We ran HSE06 on SnCGeSi5 in Pmm2 (+6.75% shear strain between [001] and [010]) (remark: without LO-TO splitting) and found that its highest-frequency Γ mode without LO–TO splitting is 703 cm-1. We ran PBEsol+D3(BJ) on CaAg₂Te₂ in P3̄m1, #164 and found that its average electron effective mass is 0.13 mₑ. We ran HISS on TiHfGaAl in Pmmm and found that its B0 is 123 GPa. We ran LDA on Tl₂SBr₃Cl₃ in Fmm2, #42 (remark: doubtful) and found that its orientationally averaged effective hole mass (harmonic average) is 0.806 mₑ. Experiment gives AuSn4 (Ccce) a = 6.547, b = 11.757, c = 6.496 Å (X-ray diffraction, on the paper's own axes). Experiment gives unstrained AuSn4 (η, PtSn4 type, Aea2) a density of 9.2 g/cm³. We ran r²SCAN on η-AuSn₄ in Ccce, #68 (-0.8% uniaxial strain parallel to [001]) and found that its a is 6.504 Å, its b-axis lattice constant is 12.07 Å, its unit-cell edge length c is 6.480 Å, its ρ_calc is 8.775 g cm⁻³, its mean NN distance is 2.890 Å and its distance from gold to the closest atom in its first coordination shell is 2.890 Å. We ran PBEsol on ordered Hf₂In₀.₅Al₀.₅ in P6̄m2, #187 and found that its mean atomic volume is 20.2 Å3/atom. We ran GFN1-xTB (tight binding) on Al₃P₂As in C222, #21 (P = 4.5 GPa) and found that its mean atomic volume is 20.3 Å3/atom. When molybdenum diarsenide in C2/m, #12 (+3% uniaxial strain parallel to [001]) is calculated with r²SCAN, the minimum optical phonon frequency ω_min at the Γ point (imaginary modes negative) is 134.5 cm-1.